Simulation summary

nickel | PBE | elastic constant C12 156.2 GPa | elastic constant C44 127.4 GPa | largest on-site spin moment 0.650 μ_B | Poisson's ratio (Voigt–Reuss–Hill average) 0.294 | isotropic aggregate VP 5.975 km/s | polycrystalline transverse sound velocity 3.228 km/s; vs measured: C12 = 150 GPa (fcc, single crystal), C44 = 123 GPa (single crystal, mean of published measurements), ordered moment = 0.6 μB (for Ni, reduced to saturation at 0 K), Poisson's ratio = 0.312 (fcc), longitudinal speed of sound = 5608 m/s (293 K, unmagnetised, soft), transverse speed of sound = 3 km/s (approximate)
Sc2VCrC4 (space group Pmmn) | PBE | largest on-site spin moment 0.000 μ_B
scandium aluminate (space group Cm) | PBE | electron effective mass m* 0.83 mₑ
TiSi3O8 (space group P2/m) | PBEsol | average volume per atom 8 Å3/atom
Mo3Ti (space group Pm-3n) | PBE (remark: without LO-TO splitting) | ω_max(Γ) 279 cm^-1
thiogallate-type cadmium thioaluminate, P = 4 GPa | PBE (remark: doubtful) | hole effective mass (harmonic mean over directions) 0.616 mₑ
zinc oxide, nanosheet | HSE06@PBE | electron affinity 3.3 eV
WMoN2 (space group P6_3/mmc), +1.5% strain along [0001], no Poisson relaxation | PBEsol | average nearest-neighbour interatomic distance 2.173 angstrom | smallest first-neighbour distance of tungsten 2.210 angstrom | largest W–ligand distance in the first coordination shell 2.210 angstrom
CoCdB2 (space group Amm2), P = 2.5 GPa | PBEsol | largest Cd–ligand distance in the first coordination shell 2.968 angstrom | relative change in volume ΔV/V0 -1.763 %
In5AlN6 (space group P31m) | WC | average volume per atom 15 Å3/atom
Zr2Nb3C2N3 (space group R3m), ε_biax = +2% in the (11-20) plane, all other strains zero | LDA | DOS near EF (about ±0.2 eV) 0.360 states/eV per atom
BaRuBi2 (space group I4/mmm) | PBE | average volume per atom 31 Å3/atom
LuIn2Si (space group P4/mmm) | PBEsol | elastic constant C33 100.9 GPa | elastic constant C44 34.24 GPa | Poisson's ratio (Voigt–Reuss–Hill average) 0.313 | isotropic aggregate VP 3.712 km/s | polycrystalline transverse sound velocity 1.937 km/s | θD from the mean sound velocity 233.9 K
In2AlPSb2 (space group P3m1) | PET-OMAD-S (machine-learned potential) | formation energy per atom -0.1 eV atom⁻¹
Mg2CdZn2O5 (space group R3m) | MACE-MPA-0 (machine-learned potential) | elastic constant C44 29.75 GPa | Poisson's ratio (Voigt–Reuss–Hill average) 0.347 | isotropic aggregate VP 5.794 km/s | polycrystalline transverse sound velocity 2.805 km/s | θD from the mean sound velocity 397.4 K
TlScF4 (space group P4/mmm) | PBE | theoretical Eg^dir 4.518 eV